Simulation summary

Task: estimate the PBEsol result for Li2CaGeO4 in I-42m.
Answer: lattice constant a 5.126 Å, lattice constant c 6.562 Å, density 3.671 g/cm³, mean distance to the nearest neighbour 1.892 Å, shortest distance from O to its first shell of neighbours 1.772 Å and longest distance from O to its first shell of neighbours 1.957 Å
Experimentally, Li2CaGeO4 (I-42m) has a = 5.141, c = 6.595 Å.

Q: What does PBE give for ordered Mg0.25Cd0.25Zn0.5O in P3m1 ((0001) plane strained biaxially by +2.25%, remaining dimensions unchanged) (remark: doubtful: the gap is so narrow that the bands may be inverted)?
A: The mean electron mass is 0.13 m_e.

Q: What does PBEsol give for MnHg2Ge2 in Fmmm (remark: not the ground state)?
A: The energy of formation is 0.06 eV/atom.

Task: estimate the PBEsol result for FeAsS in P2_1/c ((100) plane strained biaxially by +2%, remaining dimensions unchanged) (remark: doubtful).
Answer: mean electron mass 2.96 m_e

Task: estimate the PBEsol result for Mg2TiGeO6 in R3 (+2.4% biaxial strain in the (0001) plane).
Answer: lattice constant a 5.137 Å, lattice constant c 13.55 Å, density 4.264 g/cm³, mean distance to the nearest neighbour 1.926 Å, shortest distance from Ge to its first shell of neighbours 1.875 Å and longest distance from Ge to its first shell of neighbours 2.008 Å

Task: estimate the PBEsol result for KAuS in Cmcm (ε_[001] = -1.6%, uniaxial).
Answer: mean electron mass 0.43 m_e

Q: What does PBE give for HfNb3 in P-6m2?
A: The density of states within about 0.2 eV of the Fermi level is 1.343 states/eV per atom and the mean Fermi velocity is 3.776 10⁵ m/s.

Q: What does r2SCAN+D3(BJ) give for ordered YBiSe1.5Te1.5 in Cm ((100) biaxial strain, ε = -1.5%)?
A: The mean electron mass is 0.28 m_e.

Task: estimate the PET-OMAD-S (machine-learned potential) result for In4NPAs2 in Cm.
Answer: elastic Debye temperature 256.5 K

Task: estimate the PBE result for LiSr3SbO6 in R-3c.
Answer: bulk modulus 87 GPa

Q: What does PBEsol give for Na3VO4 in I-42m (on the lattice of Ag3VO4)?
A: The mean electron mass is 2.31 m_e.

Q: What does AM05 give for SrMgSe2 in P4/mmm?
A: The calculated smallest direct gap is 0.907 eV.

Task: estimate the MACE-MPA-0 (machine-learned potential) result for ZrS2 in P42/nmc (remark: doubtful: it includes the strain energy of another functional's geometry).
Answer: energy relative to the Fm-3m structure -18.20 meV/atom

Task: estimate the PBE+D3(BJ) result for Hf2ZrVSe8 in P-3m1 ((0001) biaxial strain, ε = -1%).
Answer: lattice constant a 3.613 Å, lattice constant c 23.95 Å, density 6.936 g/cm³, mean distance to the nearest neighbour 2.624 Å, shortest distance from Se to its first shell of neighbours 2.535 Å and longest distance from Se to its first shell of neighbours 2.663 Å

Task: estimate the LDA result for ZrPtSi in P4_222 (remark: doubtful: it includes the strain energy of another functional's geometry).
Answer: energy of formation -0.57 eV/atom

Q: What does PBEsol give for orthorhombic-I HfO2 in Pbca (-1.6% biaxial strain in the (001) plane)?
A: The longest distance from O to its first shell of neighbours is 2.196 Å and the strain normal to the (001) plane is 1.141 %.

Q: What does r2SCAN give for BaFeO3 in Pm-3m (+1.5% shear strain between [001] and [110])?
A: The net moment is 0.80 μB/atom.
As measured, unstrained BaFeO3 (cubic perovskite, Pm-3m) has a saturation moment per atom of 0.7 μB (powder, in a saturating field, magnetisation).

Q: What does r2SCAN give for Ga2AlPAs2 in Cm?
A: The energy of formation is -0.53 eV/atom.

Task: estimate the PET-MAD-S 1.6 (machine-learned potential) result for orthorhombic InS in Pnnm (remark: without LO-TO splitting).
Answer: top optical phonon 340 cm-1
Experimentally, it has a highest zone-centre phonon of 317.6 cm⁻¹ (single crystal, 300 K, Raman scattering).

Q: What does rev-vdW-DF2 give for PdN6H12O4 in C2/m (+2.4% biaxial strain in the (001) plane)?
A: The density of states within about 0.4 eV of the Fermi level is 0.243 states/eV per atom, the energy relative to the unstrained cell is 0.357 meV/atom and the mean in-plane stress, positive in tension is 0.902 GPa.

Task: estimate the PBE+D3(BJ) result for CuGaO2 in P4mm.
Answer: lattice constant a 3.935 Å, density 5.569 g/cm³ and mean distance to the nearest neighbour 1.996 Å
In experiments on CuGaO2 (R-3m), the density is 6.034 g/cm³ (X-ray).

Task: estimate the PET-OMAD-S+D3(BJ) (machine-learned potential) result for ordered Hf0.5Zr0.5O2 in Pmmn ((001) biaxial strain, ε = -1%).
Answer: volume 10.6 Å³/atom

Q: What does HSEsol give for LiInO2 in P6_3/mmc?
A: The calculated smallest direct gap is 3.279 eV.

Task: estimate the PBEsol result for Ag3Cu3Sn2 in Pm (ε_[001] = -1.6%, uniaxial).
Answer: density of states within about 0.4 eV of the Fermi level 0.266 states/eV per atom, energy relative to the unstrained cell 1.064 meV/atom and uniaxial stress, positive in tension -1.224 GPa

Task: estimate the r2SCAN result for In4B4As3P5 in Pmm2.
Answer: volume 18.7 Å³/atom

Task: estimate the PBE result for ScAl3O6 in Cm.
Answer: calculated band gap 4.31 eV

Q: What does PBE give for Sr2HfSnO6 in P4/mbm?
A: The calculated band gap is 2.67 eV.

Task: estimate the PET-MAD-S 1.6 (machine-learned potential) result for ScSbGe2Te2 in P4mm ((001) biaxial strain, ε = -0.5%).
Answer: energy relative to the unstrained cell 0.285 meV/atom and mean in-plane stress, positive in tension -0.380 GPa

Task: estimate the HSE06@PBE result for a two-dimensional (2D) nanosheet of SnSSe (biaxial strain ε∥ = -1%) (remark: doubtful).
Answer: electron affinity 5.06 eV

Q: What does PBE give for AgAlMo2O8 in P2 ((001) biaxial strain, ε = -3%)?
A: The energy relative to the unstrained cell is 13.28 meV/atom and the mean in-plane stress, positive in tension is -6.269 GPa.

Q: What does PBEsol give for rock salt KBr?
A: The static permittivity is 5.2.
Experimentally, it has a static permittivity of 4.52 (4.2 K).

Task: estimate the PBEsol result for TiSiC2 in P6_3mc (ordered P3m1 structure with 50% unlike-atom pairs) (remark: doubtful: it includes the strain energy of another functional's geometry).
Answer: energy relative to the P3m1 order with 25% unlike pairs 43.77 meV/atom